First-principles data

cubic Y<sub>2</sub>O<sub>3</sub>; r²SCAN; computed smallest direct gap: 4.784 eV [measured: band gap = 5.6 eV (approximate)]
CrB-type SrSi, +2.4% biaxial strain in the (100) plane, other dimensions held; PET-OMAD-S (machine-learned potential); energy relative to the unstrained cell: 9.356 meV/atom; mean in-plane stress, positive in tension: 2.149 GPa
orthorhombic TiSiO<sub>4</sub> (Cmmm, No. 65), -2% biaxial strain in the (001) plane; MACE-MPA-0+D3(BJ) (machine-learned potential); lowest optical phonon at the zone centre (negative if imaginary): 164.4 cm⁻¹
tetragonal barium scandium tantalum oxide (Ba<sub>2</sub>ScTaO<sub>6</sub>) (P4/mmm, No. 123), +1% biaxial strain in the (110) plane; GGA-PBE; strain normal to the (110) plane: -0.585 %
cubic W<sub>3</sub>Al intermetallic (Pm-3n, No. 223); WC; energy of formation: -0.07 eV per atom
trigonal yttrium scandium aluminum oxide (YScAl<sub>2</sub>O<sub>6</sub>) (P-3m1, No. 164), +2.4% biaxial strain in the (10-10) plane, other dimensions held; CHGNet 0.3.0 (machine-learned potential); energy relative to the unstrained cell: 14.95 meV/atom; mean in-plane stress, positive in tension: 8.611 GPa
monoclinic SnGe<sub>2</sub>Se<sub>3</sub> (C2/m, No. 12), at 1.5 GPa; GGA-PBE; longest distance from Ge to its first shell of neighbours: 2.901 Å; change in volume: -2.739 %
HgZnSe2 (P3m1); PBE0; computed smallest direct gap: 1.328 eV
monoclinic Pt<sub>2</sub>Co<sub>2</sub>SiPd<sub>3</sub> (Pm, No. 6); GGA-PBEsol; density: 13.18 g/cm³; mean distance to the nearest neighbour: 2.555 Å; lattice constant a: 4.592 Å; lattice constant b: 4.321 Å; lattice constant c: 5.431 Å; β of the conventional cell: 90.94 °
hexagonal Pd<sub>3</sub>Sn intermetallic (P-6m2, No. 187), +2.4% biaxial strain in the (0001) plane; GGA-PBEsol; density of states within about 0.2 eV of the Fermi level: 0.698 states/eV per atom; mean Fermi velocity: 3.867 10⁵ m/s
orthorhombic TiTaAl<sub>4</sub> intermetallic (Imma, No. 74), +1.6% biaxial strain in the (100) plane; GGA-PBEsol; density of states within about 0.4 eV of the Fermi level: 0.488 states/eV per atom; energy relative to the unstrained cell: 5.723 meV/atom; mean in-plane stress, positive in tension: 3.631 GPa
CrPCl, sheet, +3% uniaxial strain in its plane, at right angles to a shortest lattice vector, other dimensions held; HSEsol; computed band gap: 1.70 eV
calcium gold nitride (Ca₂AuN) (Fm3̄m); GGA-PBEsol (remark: without LO-TO splitting); top optical phonon: 219 cm⁻¹
HgTe (F-43m); GGA-PBE; volume: 36.7 Å³ per atom [measured: volume = 33.85 Å³/atom (diffraction)]
cubic MoCo<sub>2</sub> intermetallic (Fd-3m, No. 227); MACE-MPA-0 (machine-learned potential); volume: 12.0 Å³ per atom
trigonal Ga<sub>3</sub>InSe<sub>3</sub>S (P3m1, No. 156), +2% biaxial strain in the (0001) plane, other dimensions held; PBE+D3(BJ) (remark: without LO-TO splitting); top optical phonon: 299 cm⁻¹
trigonal ZnMgAsI (P3m1, No. 156); HSE; computed band gap: 1.36 eV
trigonal Cr<sub>3</sub>Ta<sub>2</sub>CN<sub>4</sub> (P3m1, No. 156); GGA-PBE; density of states within about 0.2 eV of the Fermi level: 0.504 states/eV per atom; spin polarisation near the Fermi level: 30.72 %; largest spin moment on one atom: 0.534 μB
TaOTe (Cmmm); GGA-PBE; lattice constant a: 6.782 Å; lattice constant b: 10.02 Å; lattice constant c: 3.322 Å; density: 9.545 g/cm³; mean distance to the nearest neighbour: 2.318 Å
MgSiO<sub>3</sub> perovskite; GGA-PBEsol; volume: 8.2 Å³ per atom [measured: volume = 8.14 Å³/atom (298 K, diffraction)]
orthorhombic Hg<sub>3</sub>CdS<sub>3</sub>Se (Amm2, No. 38); Stillinger-Weber (force field); volume: 25.7 Å³ per atom
rock-salt InN (Fm-3m, No. 225), at 10 GPa; GGA-PBEsol; lattice constant a: 4.577 Å; density: 8.927 g/cm³; mean distance to the nearest neighbour: 2.288 Å; mean distance from the In site to its 6 nearest neighbours: 2.288 Å [measured: InN (P63mc) at ambient pressure: density = 6.81 g/cm³ (298 K)]
hexagonal close-packed Ni, -2.4% biaxial strain in the (11-20) plane; PW91; volume: 10.7 Å³ per atom [measured: unstrained Ni (Fm-3m): volume = 10.94 Å³/atom (diffraction)]
Ag12Sn3Sb (Pmm2), +0.5% uniaxial strain along [100]; PET-OMat-S (machine-learned potential); energy relative to the unstrained cell: 0.079 meV/atom; uniaxial stress, positive in tension: 0.250 GPa